Simulation summary

Calculations on Ni21Si2B6 [Fm-3m] with DFT-r2SCAN yield a volume of 9 Å³ per atom.
With DFT-r2SCAN, we obtain for Mo2FeCo3 [P6_3/mmc] a volume of 12 Å³ per atom.
Calculations on ScZnSn2 [P4/mmm] with DFT-r2SCAN yield a volume of 21 Å³ per atom.
Calculations on Sr3HfRuO7 [I4mm] with DFT-r2SCAN yield a volume of 14 Å³ per atom.
Calculations on CsNpSbO6 [Imma] with r²SCAN+U yield a volume of 17 Å³ per atom.
Calculations on Rb3TaF8 [P6_3mc] with DFT-r2SCAN yield a volume of 17 Å³ per atom.
With DFT-r2SCAN, we obtain for Ti2PdP2 [P6_3/mmc] a volume of 15 Å³ per atom.
With r²SCAN+rVV10, we obtain for Na2CaRuCl8 [P2/m] a volume of 25 Å³ per atom.
Calculations on Tl2YGaCl6 [R-3] with r²SCAN+rVV10 yield a volume of 30 Å³ per atom.
With DFT-r2SCAN, we obtain for Ca3PdAl3Ge2 [P-62m] a volume of 20 Å³ per atom.
With r²SCAN+rVV10, we obtain for CsKSiTe2S [P-1] a volume of 38 Å³ per atom.
With DFT-r2SCAN, we obtain for AgCrUS4 [Imma] a volume of 22 Å³ per atom.
Calculations on Na2Pt(BO3)2 [R-3] with DFT-r2SCAN yield a volume of 10 Å³ per atom.
Experimentally, LaAg2In (Fm-3m) has a volume of 22.90 Å³/atom (diffraction). With DFT-r2SCAN, we obtain for LaAg2In [P6_3/mmc] a volume of 24 Å³ per atom.
Calculations on Fr2Fe3F8 [C2/m] with r²SCAN+U yield a volume of 19 Å³ per atom.
With r²SCAN+rVV10, we obtain for CmOBr [P4/nmm] a volume of 20 Å³ per atom.
With DFT-r2SCAN, we obtain for Pd4Ag3Te [I4/mmm] a volume of 17 Å³ per atom.
With DFT-r2SCAN, we obtain for CoScTe [F-43m] a volume of 18 Å³ per atom.
With r²SCAN+rVV10, we obtain for NaLiSnSe2 [C2/m] a volume of 26 Å³ per atom.
With DFT-r2SCAN, we obtain for Co3Rh2Se8 [C2/m] a volume of 18 Å³ per atom.
Calculations on Mg3Pd2CuIn3 [P-62m] with DFT-r2SCAN yield a volume of 18 Å³ per atom.
Calculations on Nb6WMn [I4/mmm] with DFT-r2SCAN yield a volume of 17 Å³ per atom.
Calculations on Hf5FeRu4 [P4/mmm] with DFT-r2SCAN yield a volume of 17 Å³ per atom.
Calculations on C11H19Cl4N3O2Sn [P-1] with r²SCAN+rVV10 yield a volume of 11 Å³ per atom.